First-principles data

crystal & space group & system & measured & method & remark & result \\
\hline
HfNi2P2 & P-3m1 & on the lattice of TaNi2P2 & - & PBEsol+DMFT & - & theoretical band gap 0.0 eV \\
MgLiKS$_2$ & No. 119 & - & - & TPSSh & - & theoretical smallest direct gap 4.362 eV \\
NbInTlRbTe$_4$ & No. 23 & on the lattice of CsTlInNbTe4 & - & PBE0 & - & theoretical band gap 2.4 eV \\
SnLiP & No. 166 & - & - & r2SCAN & - & theoretical band gap 0.0 eV \\
NaClF$_2$ & No. 194 & - & - & PBEsol & - & formation energy -1.7 eV per atom \\
Zn$_3$Mg$_4$O$_7$ & No. 139 & - & - & AM05 & - & theoretical band gap 2.0 eV \\
CdRuBa$_2$O$_6$ & No. 12 & - & - & r2SCAN & - & density 6.772 g/cm³; mean distance to the nearest neighbour 2.123 Å; lattice constant a 10.17 Å; lattice constant b 5.865 Å; lattice constant c 5.890 Å; β of the conventional cell 125.3 ° \\
MoTl$_2$O$_2$S$_2$ & No. 15 & - & - & PBEsol & - & lowest optical phonon at the zone centre (negative if imaginary) 20.35 cm⁻¹; mean electronic relative permittivity 5.695; long-wavelength refractive index (mean over directions) 2.386 \\
ordered Hf$_{0.5}$Ti$_{0.5}$RuO$_4$ & No. 35 & - & - & r2SCAN & - & density 7.031 g/cm³; mean distance to the nearest neighbour 1.950 Å; lattice constant a 6.605 Å; lattice constant b 6.608 Å; lattice constant c 6.022 Å; mean distance from the Ru site to its 6 nearest neighbours 1.980 Å \\
ZnPdY$_2$O$_6$ & No. 148 & - & - & PBEsol+DMFT & - & theoretical band gap 2.5 eV \\
ordered Hf$_{0.5}$Zr$_{1.5}$TaN$_3$ & No. 5 & - & - & PET-OMAD-S (machine-learned potential) & - & volume 11 Å³ per atom \\
ZrSe3 & P21/m & +3% biaxial strain in the (001) plane & ZrSe3 (P21/m): a = 5.415, b = 3.753, c = 9.473 Å (295 K, powder X-ray diffraction, on the paper's own axes) & r²SCAN+D3(BJ) & - & lattice constant a 5.591 Å; lattice constant b 3.872 Å; lattice constant c 9.326 Å; density 5.447 g/cm³; mean distance to the nearest neighbour 2.544 Å; shortest distance from Zr to its first shell of neighbours 2.746 Å \\
AgBa$_2$O$_2$I & No. 166 & - & - & PET-OMAD-S (machine-learned potential) & - & elastic constant C44 12.01 GPa; Poisson's ratio (Hill average) 0.345; longitudinal speed of sound in a polycrystal 3.325 km/s; transverse speed of sound in a polycrystal 1.617 km/s; elastic Debye temperature 178.0 K \\
SnCsBr$_3$ & No. 167 & - & - & PET-OMAD-S (machine-learned potential) & - & volume 38 Å³ per atom \\
ordered Sc$_{0.5}$In$_{0.5}$N & No. 12 & +2.4% uniaxial strain along [001] & - & r2SCAN & - & lattice constant a 10.70 Å; lattice constant b 3.232 Å; lattice constant c 5.738 Å; density 6.363 g/cm³; mean distance to the nearest neighbour 2.268 Å; shortest distance from N to its first shell of neighbours 2.241 Å \\
In$_3$Hf$_2$Mg & No. 123 & - & - & HSE06 & - & volume 22 Å³ per atom \\
IrSrAs & No. 194 & - & - & HSE06 & - & density of states within about 0.2 eV of the Fermi level 0.646 states/eV per atom; shear modulus (Hill average) 37.81 GPa; Young's modulus (Hill average) 99.57 GPa; elastic constant C11 203.0 GPa; elastic constant C12 122.3 GPa; elastic constant C13 38.22 GPa \\
Ni2ZrGe2 & I4/mmm & - & - & optB88-vdW & - & density of states within about 0.2 eV of the Fermi level 0.671 states/eV per atom \\
Cu3Au-type Ir$_3$Hf & - & - & - & HSE06 & - & formation energy -0.9 eV per atom \\
Mg2SiGeP4 & I-4 & - & - & PBEsol & - & volume 21 Å³ per atom \\
pyrochlore Ti$_2$Lu$_2$O$_7$ & No. 227 & - & - & PBEsol & - & lowest optical phonon at the zone centre (negative if imaginary) -27.04 cm⁻¹; mean electronic relative permittivity 6.092; long-wavelength refractive index (mean over directions) 2.468; birefringence (extraordinary less ordinary index) 0.000 \\
ScAsS3 & R3c & - & - & PBEsol & - & formation energy -1.0 eV per atom \\
In$_2$Mg$_3$O$_6$ & No. 160 & - & - & SevenNet-l3i5 (machine-learned potential) & - & volume 13 Å³ per atom \\
B4 MgSe & - & - & MgSe (rocksalt, Fm-3m): formation enthalpy = -272.3 kJ/mol (298 K) & RPA@r²SCAN & - & formation energy -1.5 eV per atom \\
CrMo$_2$VO$_6$ & No. 146 & at 2 GPa & - & r²SCAN+rVV10 & - & density of states within about 0.2 eV of the Fermi level 0.431 states/eV per atom \\
ordered MgS$_{0.5}$Se$_{0.5}$ & No. 166 & - & - & revPBE0 & - & theoretical smallest direct gap 4.531 eV \\
AlNi$_2$Y & No. 194 & - & - & MACE-MPA-0 (machine-learned potential) & without LO-TO splitting & highest zone-center phonon 340 cm⁻¹ \\
ordered Sc$_{0.25}$Ga$_{0.25}$Al$_{0.5}$N & No. 65 & - & - & PBEsol & - & volume 9 Å³ per atom \\
Sn$_2$NbZrSb$_2$ & No. 99 & on the lattice of ZrNbGe2Sb2 & - & HSE06 & - & lowest optical phonon at the zone centre (negative if imaginary) 100.5 cm⁻¹ \\
PdMn$_3$As & No. 115 & - & - & PBEsol & - & volume 18 Å³ per atom \\
TaGaO$_4$ & No. 65 & +2% uniaxial strain along [100] & - & HSE06 & - & theoretical smallest direct gap 3.473 eV \\
KNaTeBr6 & P312 & +0.5% uniaxial strain along [11-20] & - & MS2 & - & theoretical smallest direct gap 2.766 eV \\